DFT results

At the HSE level, the radium platinum bismuth oxide RaPtBiO6 (space group P312) shows a density of states within about 0.4 eV of the Fermi level of 0.570 states/eV per atom.

According to HSE, plutonium monobismuthide (space group Fm-3m) (remark: not the ground state) has a density of states within about 0.4 eV of the Fermi level of 1.399 states/eV per atom, a spin polarisation near the Fermi level of 80.18 % and a largest spin moment on one atom of 5.121 μB. In experiments on it, the ordered moment is 0.5 μB (for Pu).